{"formula": "InAl5N6", "sg": "R32, #155", "xc": "HSE06@PBE", "calculated band gap [eV]": 3.3}
{"formula": "Zr3HfSe8", "sg": "P-4m2", "xc": "HSE06@PBE", "remark": "doubtful: the step to a band edge, which was taken from another method's bands, may not hold here", "calculated band gap [eV]": 1.1}
{"formula": "cubic GeTe", "sg": "Fm-3m", "experimental value": "GeTe (amorphous): optical gap 0.7 eV (298 K, Tauc extrapolation, optical absorption)", "xc": "GGA-PBEsol", "calculated band gap [eV]": 0.2}
{"formula": "1T-PtSSe", "xc": "GGA-PBE", "calculated band gap [eV]": 0.0}
{"formula": "GaAl4BN6", "sg": "P3m1", "xc": "DFT-LDA", "calculated band gap [eV]": 3.6}
{"formula": "ordered Ga0.625Al0.375As0.5Sb0.5", "sg": "Cm, #8", "case": "+2% uniaxial strain along [100], other dimensions held", "xc": "RPBE", "calculated band gap [eV]": 0.0}
{"formula": "TiTaMo4", "sg": "Amm2, #38", "case": "+2.4% uniaxial strain along [001], other dimensions held", "xc": "AM05", "calculated band gap [eV]": 0.0}
{"formula": "Ga2ScB3P6", "sg": "P3m1", "xc": "vdW-DF-C09", "calculated band gap [eV]": 0.0}
{"formula": "ordered In0.75Al0.25As", "sg": "P3m1, #156", "xc": "GGA-PBEsol", "remark": "doubtful: the gap is so narrow that the bands may be crossed or inverted", "calculated band gap [eV]": 0.0}
{"formula": "ordered Zr0.5Ti0.5O2", "sg": "P-3m1, #164", "experimental value": "Zr0.5Ti0.5O2 (alloy, Pbcn): band gap 3.65 eV (diffuse reflectance at room temperature)", "xc": "GGA-PBE", "calculated band gap [eV]": 3.5}
{"formula": "ordered Sn0.5Ge0.25Si0.25O2", "sg": "C2, #5", "case": "+1.5% biaxial strain in the (100) plane", "xc": "GGA-PBEsol", "calculated band gap [eV]": 2.6}
{"formula": "alpha-SeBr", "case": "at 8 GPa", "xc": "GW (G₀W₀@PBE)", "calculated band gap [eV]": 0.8}
{"formula": "Ta2Nb3MoC6", "sg": "P3m1, #156", "case": "-2% biaxial strain in the (11-20) plane", "xc": "GGA-PBEsol", "calculated band gap [eV]": 0.0}
{"formula": "In2SSe2", "sg": "P3m1, #156", "case": "at 6 GPa", "xc": "PBE+D3(BJ)", "calculated band gap [eV]": 0.0}
{"formula": "GaS", "case": "two-dimensional (2D) nanosheet, -1.2% biaxial strain in its plane", "xc": "HSE06@PBE", "calculated band gap [eV]": 3.5}
{"formula": "BiFeTe3", "sg": "Pm-3m, #221", "xc": "AM05", "calculated band gap [eV]": 0.0}